At the DFT-LDA level, Sn2TiSe4Te2 (space group C2/m) (at 6 GPa) (remark: without LO-TO splitting) shows a highest optical phonon frequency at Γ of 280 cm⁻¹. At the HISS+SOC level, SrCaAlTaO$_{6}$ (space group F$\bar{4}$3m) shows a computed E$_{gap}$ of 5.94 eV. At the GGA-PBEsol level, MgZr2Si (space group P4/mmm) (on the lattice of MgZr2Ga) shows a basal-plane ρλ of 9.800 10⁻¹⁶ Ω m² and a c-axis resistivity–mean free path product of 10.93 10⁻¹⁶ Ω m². According to GGA-PBEsol, ZnGa$_{2}$SnN$_{4}$ (space group Pmm2) (remark: without LO-TO splitting) has a highest optical phonon frequency at Γ of 673 cm⁻¹. At the DFT-LDA level, CuAlSTe (space group I2$_{1}$2$_{1}$2$_{1}$) shows a cell volume per atom of 21.5 Å³/atom. At the rVV10 level, MoW3S8 (space group P-6m2) shows a cell volume per atom of 20.1 Å³/atom. At the GGA-PBEsol level, K$_{2}$CdSiSe$_{4}$ (space group I$\bar{4}$2m) (remark: doubtful: the cell is unstable against strain in DFT) shows an elastic stiffness constant C$_{11}$ of 32.30 GPa, an elastic stiffness constant C$_{12}$ of 28.45 GPa, an elastic stiffness constant C$_{13}$ of 20.62 GPa, an elastic stiffness constant C$_{33}$ of 63.60 GPa and an elastic stiffness constant C$_{44}$ of -17.94 GPa. At the GGA-PBEsol level, Al2B3N4As (space group Imm2) shows a Debye temperature derived from elastic moduli of 996.6 K. According to PET-OMAD-S (machine-learned potential), Hf$_{2}$WGa$_{3}$ (space group R$\bar{3}$m) has a cell volume per atom of 16.7 Å³/atom. According to vdW-DF2, Nb (space group Im-3m) (+1.5% uniaxial strain along [001], other dimensions held) has a basal-plane ρλ of 4.146 10⁻¹⁶ Ω m², a c-axis resistivity–mean free path product of 4.210 10⁻¹⁶ Ω m², a strain-induced change in total energy of 2.514 meV atom⁻¹ and a σ$_{uniaxial}$ (tensile > 0) of 3.128 GPa. According to mBEEF, MgZn$_{2}$S$_{2}$Te (space group P3m1) has a direction-averaged hole mass m$_{h}$ (harmonic mean) of 0.326 m₀. When HgS (F-43m) is measured, the optical gap is 0.54 eV (film, absorption edge from transmission and reflection). According to HSE, beta-HgS (space group F-43m) (+1% uniaxial strain along [001], other dimensions held) has a computed E$_{gap}$ of 0.38 eV.